DFT results

Formula  Symmetry  Functional  Result  lab value
rhombohedral Ag3SeCl  R3  r2SCAN+rVV10  density 6.59 g/cm³; energy above competing phases 43 meV/atom; cohesive energy 3.01 eV/atom  -
orthorhombic PaOF3  Cmmm  r2SCAN+rVV10  net moment 0.00 μB/atom  -
Mg5TeSe3S  P1  r2SCAN+rVV10  volume 26.6 Å³/atom  -
trigonal AlPO4  P3_121  r²SCAN  theoretical band gap 6.21 eV  AlPO4 (phase not stated): optical gap 8.1 eV
alpha-CuGaO2  -  GGA-PBE  energy of formation -1.30 eV/atom  -
IrSb2  P21/c  r²SCAN  net moment 0.00 μB/atom  -
rhombohedral PbTiO3  R-3  r2SCANh  net moment 0.00 μB/atom  -
hexagonal Li3Ca2Ni3N3  P-62m  r²SCAN  density 3.31 g/cm³; energy above competing phases 47 meV/atom; cohesive energy 3.91 eV/atom; states at Fermi level 0.33 per eV per atom  -
cubic Rb2TeBr6  -  r²SCAN  volume 35.7 Å³/atom  -
tetragonal Sr2MgMn2P2O2  I4/mmm  r2SCANh  volume 17.0 Å³/atom  -
hexagonal Ca4OCl6  P6_3mc  an optimally tuned hybrid (PBE-based)  theoretical excess of the least direct gap over the band gap, by the optimally tuned hybrid 0.04 eV; tuned share of exact exchange at short range 28.2 %; spread of the Wannier function that it's tuned on 1.19 Å²  -
monoclinic TiMn2Pt3Sb3  Cc  r²SCAN  density 10.18 g/cm³; energy above competing phases -2 meV/atom; cohesive energy 4.70 eV/atom; states at Fermi level 0.22 per eV per atom  -
Mg2NiRu3Sn2  F-43m  r²SCAN  volume 15.2 Å³/atom  -
rhombohedral CuPF6  R-3  r²SCAN  density 3.70 g/cm³; energy above competing phases 81 meV/atom; cohesive energy 3.93 eV/atom  -
orthorhombic ThOs  Cmcm  GGA-PBE  density 15.11 g/cm³; cohesive energy 7.61 eV/atom; states at Fermi level 0.44 per eV per atom  -
HfMnP  Pnma  GGA-PBE  density 10.24 g/cm³; energy above competing phases -99 meV/atom; cohesive energy 5.60 eV/atom; states at Fermi level 0.38 per eV per atom  -
orthorhombic LuAcS3  Cmcm  r²SCAN  net moment 0.00 μB/atom  -
Ba6Cr5SiO16  R3  HSE  volume 14.4 Å³/atom  -
Mg2TiSiO6  R3  r²SCAN  density 3.87 g/cm³; energy above competing phases 85 meV/atom; cohesive energy 6.05 eV/atom  -
monoclinic Rb6AlSb3  P2_1/m  r2SCAN+rVV10  static permittivity 10.9  -
VFeSb  F-43m  r²SCAN  largest atomic moment 1.81 μB; magnetisation 0.00 T; size of the spin polarisation at Fermi level 97 %  -
C2SCl4  C2  r2SCAN+rVV10  volume 21.6 Å³/atom  -
rhombohedral Mg5TeO6(TeO3)2  R3  r2SCAN+rVV10  energy of formation -2.10 eV/atom  -
TiSi  P4/mmm  r²SCAN  density 4.41 g/cm³; cohesive energy 5.20 eV/atom; states at Fermi level 0.481 per eV per atom  TiSi (Pnma): density 4.21 g/cm³ (X-ray)
trigonal CaMg4CdP4  P-3m1  HSE  theoretical band gap 1.68 eV  -
monoclinic LuHfO3F  P2_1  HSE  net moment 0.00 μB/atom  -
tetragonal YGeTe  P4/nmm  r²SCAN  energy of formation -1.02 eV/atom  -
K2SO4  P-3m1  GGA-PBE  volume 17.1 Å³/atom  K2SO4 (Pnma): volume 15.50 Å³/atom (diffraction)
quadruple perovskite SrCu3Fe4O12  Im-3  r2SCAN+U  volume 10.1 Å³/atom  -
orthorhombic CaGd2O4  Cmcm  r²SCAN  volume 14.7 Å³/atom  -
monoclinic V2MoO8  Cm  r²SCAN  volume 13.3 Å³/atom  V2MoO8 (Cmm2): volume 13.18 Å³/atom (diffraction)
face-centered cubic Pb  -  r²SCAN  volume 31.2 Å³/atom  volume 30.33 Å³/atom (diffraction)